AlB5N6 (R3), under an applied pressure of 4 GPa; PBEsol; volume 6.5 Å^3/atom
InBAsSb (R3m); PBEsol+D3(BJ); volume 22.0 Å^3/atom
YB6 (Pm-3m); r²SCAN; volume 9.8 Å^3/atom
FeNi2 (Fd-3m); MACE-MPA-0 (machine-learned potential); volume 12.0 Å^3/atom
CoPd (P3m1); MEAM (force field); volume 13.1 Å^3/atom
Ag3AuCu2Sn2 (Amm2), -1.5% equibiaxial strain in (001); PBEsol; volume 16.8 Å^3/atom
TiGaO3 (R3c); LDA; volume 9.9 Å^3/atom
Cd6SeSTe4 (P3), +2.4% uniaxial strain along [1-100]; PET-OMAD-S (machine-learned potential); volume 31.7 Å^3/atom
ScBiAl2O6 (I-42m), under an applied pressure of 5 GPa; SevenNet-0 (machine-learned potential); volume 10.0 Å^3/atom
Hf3Nb3C4 (P3m1), at 7.5 GPa; PBEsol; volume 13.4 Å^3/atom
Sc2GeSi (Amm2), -0.5% equibiaxial strain in (001); PBEsol; volume 18.0 Å^3/atom
CaGe2 (P-3m1); PBEsol; volume 22.5 Å^3/atom
LaScIr4 (F-43m); optB88-vdW; volume 18.2 Å^3/atom
Ni7Ge2Si2 (P3m1), under an applied pressure of 8 GPa; PET-OMat-S (machine-learned potential); volume 11.5 Å^3/atom
Y2HfGeO7 (Cm), +1.6% uniaxial strain along [010]; PBEsol; volume 15.0 Å^3/atom
HfMoN2 (P-6m2); PBE; volume 11.1 Å^3/atom
ZrSi3O8 (R3m), at 0.5 GPa; rigid-ion Morse (force field); volume 20.4 Å^3/atom
HfNbTi2O8 (C2/m); MACE-MPA-0 (machine-learned potential); volume 11.7 Å^3/atom
BaHgPbSe3 (P-6); PBE; volume 42.6 Å^3/atom
VFeTiO5 (Cm); PBEsol; volume 11.0 Å^3/atom
InSc2AlN4 (I-4m2); PBE; volume 11.3 Å^3/atom
Sn2GeSi3N8 (Pm), +0.75% equibiaxial strain in (001); PET-OMat-S (machine-learned potential); volume 12.9 Å^3/atom
HgZnSe2 (P3m1); r²SCAN; volume 26.1 Å^3/atom
EuBi2O4Cl (P4/mmm); PBE; volume 17.7 Å^3/atom [experiment: volume 16.82 Å³/atom (diffraction)]
Pb3Cd2S4Se (R3m); MACE-MPA-0 (machine-learned potential); volume 25.0 Å^3/atom
AuAg2 (P-3m1); LDA; volume 16.2 Å^3/atom
MgNb3 (Pm-3n), -1% equibiaxial strain in (001); PET-OMat-S (machine-learned potential); volume 18.6 Å^3/atom
Se (C2/m), under an applied pressure of 3 GPa; MACE-MPA-0 (machine-learned potential) (remark: doubtful: it relaxed to a cell whose proportions differ from the given one's by over 8%); volume 22.5 Å^3/atom [experiment: Se (P21/c) at ambient pressure: volume 29.25 Å³/atom (150 K, diffraction)]
Li3PS4 (Pmn21); PBEsol; volume 19.3 Å^3/atom
NiCuHg2 (P4/mmm); PBE; volume 16.2 Å^3/atom
Hf4Sn2SiGeO16 (P-4m2), [110] axis strained uniaxially by -0.8%; PBEsol; volume 12.1 Å^3/atom
BiOBr (Pnma), +2.25% equibiaxial strain in (001); PET-OMat-S (machine-learned potential); volume 24.0 Å^3/atom [experiment: unstrained BiOBr (P4/nmm): volume 20.64 Å³/atom (diffraction)]